{"compound": "cubic In4Sb3P", "space_group": "P-43m, #215", "method": "r²SCAN+rVV10", "atomic volume [Å³ per atom]": 32.2}
{"compound": "Sr3W2O9", "space_group": "R-3c", "method": "DFT-HSE06", "atomic volume [Å³ per atom]": 12.9}
{"compound": "tetragonal Cu2InBSe4", "space_group": "I-4, #82", "method": "r²SCAN+rVV10", "atomic volume [Å³ per atom]": 20.3}
{"compound": "cubic KPdP", "space_group": "P2_13, #198", "method": "DFT-r2SCAN", "atomic volume [Å³ per atom]": 22.8}
{"compound": "monoclinic Ba5Si8O21", "space_group": "C2/c, #15", "method": "DFT-r2SCAN", "atomic volume [Å³ per atom]": 15.7, "observed": "volume = 15.52 Å³/atom (diffraction)"}
{"compound": "monoclinic vanadium(V) oxide", "space_group": "C2/m, #12", "method": "r²SCAN+rVV10", "atomic volume [Å³ per atom]": 12.3, "observed": "volume = 12.42 Å³/atom (diffraction)"}
{"compound": "rhombohedral Sb2Se2S", "space_group": "R-3m, #166", "method": "DFT-r2SCAN", "atomic volume [Å³ per atom]": 27.2}
{"compound": "beta-manganese dioxide", "space_group": "P4_2/mnm, #136", "method": "r²SCAN+U", "atomic volume [Å³ per atom]": 9.2, "observed": "volume = 9.26 Å³/atom (diffraction)"}
{"compound": "tetragonal SmBiO4", "space_group": "I4_1/a, #88", "method": "DFT-HSE06", "atomic volume [Å³ per atom]": 13.8}
{"compound": "monoclinic Zr5O2", "space_group": "C2/c, #15", "method": "DFT-r2SCAN", "atomic volume [Å³ per atom]": 17.1}
{"compound": "Cd2ZnSe2S", "space_group": "Cmc21", "method": "r²SCAN+rVV10", "atomic volume [Å³ per atom]": 25.0}
{"compound": "tetragonal La3Cu4As4O2", "space_group": "I4/mmm, #139", "method": "DFT-r2SCAN", "atomic volume [Å³ per atom]": 18.1}
{"compound": "tetragonal GaGeSbO6", "space_group": "P4_2nm, #102", "method": "r²SCAN+U", "atomic volume [Å³ per atom]": 10.2}
{"compound": "orthorhombic Sr2CaWO6", "space_group": "Pmmn, #59", "method": "DFT-r2SCAN", "atomic volume [Å³ per atom]": 14.2, "observed": "Sr2CaWO6 (P21/c): volume = 13.84 Å³/atom (293 K, diffraction)"}
{"compound": "hexagonal SrCuBi", "space_group": "P6_3/mmc, #194", "method": "r²SCAN+rVV10", "atomic volume [Å³ per atom]": 27.1}
{"compound": "orthorhombic Sr3Pt4As4", "space_group": "Immm, #71", "method": "DFT-r2SCAN", "atomic volume [Å³ per atom]": 21.8}
{"compound": "hexagonal ZnTi2VN2", "space_group": "P6_3/mmc, #194", "method": "DFT-r2SCAN", "atomic volume [Å³ per atom]": 11.7}
{"compound": "cubic Mg3HgTe4", "space_group": "P-43m, #215", "method": "DFT-r2SCAN", "atomic volume [Å³ per atom]": 34.2}
{"compound": "orthorhombic Zr3RuO", "space_group": "Pnma, #62", "method": "DFT-r2SCAN", "atomic volume [Å³ per atom]": 16.8}
{"compound": "tetragonal TmMoO4", "space_group": "I4_1/amd, #141", "method": "DFT-r2SCAN", "atomic volume [Å³ per atom]": 13.7}
{"compound": "orthorhombic magnesium tantalate", "space_group": "Pnma, #62", "method": "DFT-HSE06", "atomic volume [Å³ per atom]": 11.8, "observed": "MgTa2O6 (P42/mnm): volume = 11.38 Å³/atom (diffraction)"}
{"compound": "tetragonal NH4Cu4(PO3F)4Cl", "space_group": "P4/nmm, #129", "method": "r²SCAN+U+rVV10", "atomic volume [Å³ per atom]": 11.8, "observed": "volume = 11.93 Å³/atom (120 K, diffraction)"}
{"compound": "Heusler Co2FeSn", "method": "DFT-r2SCAN", "atomic volume [Å³ per atom]": 13.2}
{"compound": "ZrSiO4", "space_group": "I41/amd", "method": "r²SCAN+rVV10", "atomic volume [Å³ per atom]": 10.9, "observed": "volume = 10.94 Å³/atom (diffraction)"}